DFT results

| Crystal | Space group | System | Theory | Theoretical Eg^dir [eV] | experimental value |
|---|---|---|---|---|---|
| C40 tungsten silicide | - | biaxial ε∥ = -1.5%, (0001) plane | hybrid DFT (HSE06) | 1.144 | - |
| Ga2ScN3 | P63mc | uniaxial strain ∥ [11-20]: +0.8% | DFT-PBE | 2.034 | - |
| zinc-blende CdS | F-43m | at 1 GPa | LDA+SOC | 0.879 | CdS (cubic, F-43m) at ambient pressure: band gap 2.5 eV (298 K) |
| ordered Ge1.5Si1.5N4 | Imm2 | biaxial ε∥ = -2.25%, (001) plane | PBE0@PBE | 4.155 | - |
| ordered InP0.6As0.4 | I-4m2 | - | HSE03 | 0.595 | InP0.6As0.4 (alloy, F-43m): band gap 0.93 eV (film, 4 K, photoluminescence) |
| rhombohedral cesium triiodogermanate | - | - | GW (G0W0@PBE) | 1.558 | band gap 1.53 eV |
| BaCd2P2 | P-3m1 | - | HSEsol | 1.569 | band gap 1.51 eV (extrapolated with Varshni's formula, for 0 K, by photoluminescence) |
| InGa5P3As3 | Cm | -2.25% equibiaxial strain in (001), other strain components zero | HSE06@PBE | 1.597 | - |
| ordered InSe0.625S0.375 | Cm | - | r²SCAN+rVV10 | 0.998 | - |
| HfSn3S4Se4 | - | two-dimensional crystal | revPBE | 0.907 | - |
| ordered W0.75Mo0.25O3 | Pmm2 | - | hybrid DFT (HSE06) | 1.467 | - |
| WO3 | Cmcm | - | DFT-PBEsol | 1.580 | WO3 (P21/c): smallest direct gap 3.5 eV (direct optical gap, photoelectrochemical) |
| HfZrSnSe6 | - | sheet, on the lattice of HfZrTiSe6 | hybrid DFT (HSE06) | 1.092 | - |
| strontium titanium trioxide | Amm2 | uniaxial strain ∥ [001]: -3% | GW (G0W0@LDA) | 3.632 | unstrained SrTiO3 (cubic perovskite, Pm-3m): smallest direct gap 3.77 eV (single crystal, 300 K, spectroscopic ellipsometry) |
| ordered AlAs0.5Sb0.5 | R3m | biaxial ε∥ = +2%, (11-20) plane | GW (G0W0@PBE) | 0.871 | - |
| ordered Cd0.25Hg0.25Zn0.5S | Cm | biaxial ε∥ = -1.2%, (010) plane | PBE0@PBE | 2.591 | - |
| ordered PbS0.4Se0.6 | C2/m | - | DFT (LDA) | 0.282 | - |
| GeSe2O6 | P21/c | - | HSE06@PBE | 5.746 | band gap 5.27 eV (powder, optical diffuse reflectance) |
| ordered MgZr0.5Ti0.5O3 | P4mm | - | hybrid DFT (HSE06) | 4.655 | - |
| ordered LiTa0.5Nb0.5O3 | R-3 | - | DFT (r2SCAN) | 3.452 | - |
| sinoite (disilicon dinitride oxide) | - | biaxial ε∥ = -1.6%, (001) plane | hybrid DFT (HSE06) | 6.789 | - |
| hexagonal lanthanum sesquioxide | P-3m1 | - | GW (G0W0@PBEsol) | 5.775 | La2O3 (C-form, Ia-3): optical gap 5.6 eV (film, onset of strong absorption, UV absorption edge) |
| SnSi4C5 | I-4m2 | +1.5% biaxial strain in the (001) plane, other dimensions held | PBE0 | 2.821 | - |
| ordered PbS0.5Se0.5 | P4/mmm | uniaxial strain ∥ [001]: +2% | HSE06@PBE | 0.504 | unstrained PbS0.5Se0.5 (alloy, Fm-3m): band gap 0.33 eV (300 K) |